Simulation summary

crystal & space group & case & experimental value & theory & remark & result \\
\hline
Be4Se3O & P-43m & -1% strain applied along the [110] axis & - & GFN1-xTB (tight binding) & - & energy relative to the unstrained cell 0.797 meV/atom; uniaxial stress, positive in tension -1.763 GPa \\
Ba2CdIn & Fm-3m & in the Ba2ZnIn lattice & - & DFT (r2SCAN) & without LO-TO splitting & top optical phonon 96 cm⁻¹ \\
BaAl2ZrO6 & P-3m1 & - & - & DFT (r2SCAN) & - & volume 12.8 Å³ per atom \\
Na3PS4 (sodium thiophosphate) & Pmn2_1 & - & Na3PS4 (P-421c): volume 21.44 Å³/atom (300 K, diffraction) & DFT (PBEsol) & - & volume 25.7 Å³ per atom \\